formula, symmetry, system, theory, volume [Å³/atom], observed
Ti2Si3C5, "P3m1, #156", -, r2SCAN, 11.4, -
CsCl-type CaPd, "Pm-3m, #221", -, SCAN, 21.4, -
zinc-blende ScN, F-43m, -, PBE, 14.7, ScN (Fm-3m): volume = 10.94 Å³/atom (diffraction)
Ni4MnCu3, "I4/mmm, #139", -, SevenNet-0 (machine-learned potential), 11.6, -
hcp cobalt, "P6_3/mmc, #194", -, PBE, 10.9, volume = 11.08 Å³/atom (diffraction)
CdPbSSe, R3m, -1% biaxial strain in the (10-10) plane, PET-OMAD-S (machine-learned potential), 23.6, -
Ta2WMo2, Fmmm, +1.5% biaxial strain in the (001) plane, PBEsol, 16.5, -
AlBSb2, Pmma, -, LDA, 24.8, -
cubic BaCl2, Fm-3m, -, PBE, 33.4, volume = 32.95 Å³/atom (diffraction)
CoNiAl2, "P2_1, #4", -2% uniaxial strain along [100], EAM (force field), 11.6, -
ordered BiTe0.5Se0.5, "P3m1, #156", -1.5% uniaxial strain along [1-100], GFN1-xTB (tight binding), 28.7, -
Hf5Nb3, "Pm, #6", at 5 GPa, PET-MAD-S 1.6 (machine-learned potential), 19.8, -
Pb2ZrTiO6, Imm2, -, r2SCAN, 13.5, -
IrAgGa6, P-6m2, at 2 GPa, PET-OMAD-S (machine-learned potential), 16.7, -
Y3Sc2InN6, "P3m1, #156", -, PET-OMat-S+D3(BJ) (machine-learned potential), 13.0, -
rock salt aluminum phosphide, -, -, PET-OMAD-S (machine-learned potential), 15.9, -